Computed values

OsO2 in P42/mnm by r²SCAN, corrected for spin-orbit coupling => enthalpy of formation -1.1 eV per atom; vs lab value: formation enthalpy = -70.4 kcal/mol, or -1.02 eV/atom (298 K)
NbS2Cl2 in C2/m, No. 12 by vdW-DF2 => enthalpy of formation -1.2 eV per atom
AlB2-type TaB2 in P6/mmm by vdW-DF2 => enthalpy of formation -0.4 eV per atom; vs lab value: formation enthalpy = -0.752 eV/atom (hexagonal)
CoS2 in Pa-3 by BEEF-vdW => enthalpy of formation -0.3 eV per atom; vs lab value: formation enthalpy = -150.9 kJ/mol, or -0.5213 eV/atom (cattierite, 298 K)
CsCl-type ErAu by vdW-DF3-opt2 => enthalpy of formation -0.9 eV per atom
cotunnite-type lead bromide in Pnma, No. 62 by r²SCAN0 => enthalpy of formation -1.1 eV per atom; vs lab value: formation enthalpy = -278.7 kJ/mol (orthorhombic, 298 K)
LaOBr (lanthanum oxybromide) in P4/nmm, No. 129 by r²SCAN+D4 => enthalpy of formation -3.3 eV per atom
BaHgS2 in Pmc21 by revPBE+D3 => enthalpy of formation -1.3 eV per atom
monoclinic CaSi2O5 by r²SCANh => enthalpy of formation -3.1 eV per atom; vs lab value: CaSi2O5 (P-1): formation enthalpy = -2483 kJ/mol (by high-temperature oxide melt calorimetry)
K2Te (potassium telluride) in Fm-3m, No. 225 by DFT (LDA) => enthalpy of formation -1.0 eV per atom
gaspéite (nickel carbonate) by BEEF-vdW => enthalpy of formation -1.1 eV per atom; vs lab value: formation enthalpy = -664 kJ/mol (298 K)
ThRh3 in Pm-3m, No. 221 by B3LYP => enthalpy of formation -1.0 eV per atom; vs lab value: formation enthalpy = -241 kJ/mol, or -0.625 eV/atom (high-temperature direct synthesis calorimetry)